First-principles data

## Sr2Ga3 [Cmcm]
r2SCAN+D3(BJ) results
ΔH_f: -0.56 eV per atom

## TaAs2 [#139]
MS1 results
remark: doubtful: it includes the strain energy of another functional's geometry
ΔH_f: -0.29 eV per atom

## Pd3In [#194]
HSE results
remark: doubtful: it includes the strain energy of another functional's geometry
ΔH_f: -0.62 eV per atom
experiment: Pd3In (I4/mmm): formation enthalpy = -212.6 kJ/mol (powder, 320 K, liquid-tin solution calorimetry)

## Ag4Hg2SiGeS2Te6 [Cm]
PET-OMat-S (machine-learned potential) results
ΔH_f: -0.15 eV per atom

## NiPd4Ag3 [#69]
MACE-MPA-0 (machine-learned potential) results
ΔH_f: 0.03 eV per atom

## GaAl4BP6 [#8]
r²SCAN results
ΔH_f: -0.54 eV per atom

## La3Al3Si [Imm2]
GGA-PBEsol results
ΔH_f: -0.49 eV per atom

## Ag6GeSO8 [#141]
PBEsol+D3(BJ) results
remark: doubtful: it includes the strain energy of another functional's geometry
ΔH_f: -0.72 eV per atom

## Ti3Ni4Bi4 [I-42m]
r²SCAN results
ΔH_f: -0.32 eV per atom

## VMn2Al5 [#139]
BEEF-vdW results
remark: doubtful: it includes the strain energy of another functional's geometry
ΔH_f: -0.28 eV per atom

## PtNi2Si3 [#160]
MS0 results
remark: doubtful: it includes the strain energy of another functional's geometry
ΔH_f: -0.26 eV per atom

## Mg5Zn [#123]
r²SCAN results
ΔH_f: -0.01 eV per atom